Computed values

orthorhombic VF4 (Pmna) by r²SCAN+U+rVV10 => rigidity modulus 22 GPa, elastic modulus 53 GPa
monoclinic Sc6N5 (C2/m) by DFT (r2SCAN) => ratio of the second-largest to the largest principal plasma energy 0.91, solar absorption efficiency of a flat surface 68 %, visible light transmittance of a film 200 nm thick 1 %, LSPR quality factor −ε′/ε″ (λ = 555 nm) 0.00, power reflection coefficient at 555 nm 21 %, reflectivity difference ΔR between polarisations at λ = 555 nm 4 points
triclinic Zr2Y2O7 (P-1) by DD-r²SCANH with spin-orbit coupling => calculated VBM–CBM gap 6.22 eV
NaIrSe2 (P63/mmc) by r²SCAN+rVV10 => formation energy per atom -0.70 eV per atom
tetragonal Pd2S (P4/mmm) by DFT (r2SCAN) => V/N 16.2 A^3/atom
monoclinic BaSiO2CN2 (Cm) by PBE0 => V/N 18.2 A^3/atom
triclinic KB12N15 (P1) by r²SCAN+rVV10 => ρ_calc 2.08 g cm⁻³, atomization energy per atom 6.52 eV per atom
hexagonal MgPo (P63/mmc), (11-24) facet by r²SCAN+rVV10 (remark: perhaps lowered by a distortion) => specific surface energy 0.48 J m⁻²
rhombohedral B6TeO12 (R-3) by hybrid DFT (HSE06) => calculated VBM–CBM gap 5.60 eV
cubic PbCoNb (F-43m) by hybrid DFT (HSE06) => calculated VBM–CBM gap 1.31 eV
PdO2 (Pnnm) by hybrid DFT (HSE06) => calculated VBM–CBM gap 1.42 eV
cubic SbBr4 (Fd-3m) by r²SCAN+rVV10 => formation energy per atom -0.41 eV per atom
Si11As4 (P-4m2) by DFT (r2SCAN) => formation energy per atom -0.02 eV per atom
orthorhombic PbTlF3 (Pnma) by an optimally tuned hybrid (PBE-based, with a spin-orbit correction) => calculated Eg,dir − Eg,fund (OT hybrid functional) 0.05 eV
cubic Ni6La6P16S (I-43m), (211) facet, spin-restricted by DFT (r2SCAN) => specific surface energy 1.20 J m⁻²
orthorhombic VCu2CsTe4 (Ama2) by r²SCANh => calculated direct gap Eg^dir 1.48 eV, ρ_calc 5.30 g cm⁻³, signed distance to the hull of all other phases (positive above) 29 meV per atom
rhombohedral In3Te (R-3m), (0001) facet by r²SCAN+rVV10 => specific surface energy 0.51 J m⁻²
triclinic Be6Mg9O4N7F (P1) by hybrid DFT (HSE06) => ρ_calc 3.30 g cm⁻³, signed distance to the hull of all other phases (positive above) 23 meV per atom
MoB3As5 (P63mc) by DFT (r2SCAN) => ρ_calc 6.02 g cm⁻³, atomization energy per atom 4.40 eV per atom
LiBa2ReH6 (Fm-3m) by DFT (r2SCAN) => magnetization M 0.00 μ_B/atom
triclinic NbTaO5 (P-1) by DFT (r2SCAN) => rigidity modulus 70 GPa, elastic modulus 178 GPa
calcium-ferrite-type Ga2CaO4 by hybrid DFT (HSE06) => V/N 10.3 A^3/atom [experimental value: Ga2CaO4 (P21/c): volume = 13.29 Å³/atom (diffraction)]
rhombohedral ScBi3S6 (R-3), (10-10) facet by r²SCAN+rVV10 => specific surface energy 0.48 J m⁻²
tetragonal Co7Mn2Ge3 (I4/mmm) by DFT (r2SCAN) => V/N 11.5 A^3/atom
half-Heusler RhThSb by DFT (r2SCAN) => magnetization M 0.00 μ_B/atom
K3As4OBr2Cl4F7 (P1), (1-10) surface by DFT (r2SCAN) => specific surface energy 0.18 J m⁻²
hexagonal Al4AgY3Ba4O15 (P63mc) by DFT (r2SCAN) => ρ_calc 5.66 g cm⁻³, signed distance to the hull of all other phases (positive above) 72 meV per atom, atomization energy per atom 6.15 eV per atom
rhombohedral Sn3Ag6Ge4Si3P12 (R3), (21-31) facet by r²SCAN+rVV10 => specific surface energy 1.05 J m⁻²
tetragonal Al3Ru2ReGe2 (P4/mmm), (001) facet by DFT (r2SCAN) => specific surface energy 1.60 J m⁻²
cubic InMg (Fd-3m), (110) facet by DFT (r2SCAN) => work function Φ 3.74 eV
orthorhombic MoIn2O6 (Pbcn) by DFT (r2SCAN) => formation energy per atom -1.93 eV per atom
hexagonal AuCoO2 (P63/mmc) by r²SCAN+U => ρ_calc 10.88 g cm⁻³, signed distance to the hull of all other phases (positive above) -37 meV per atom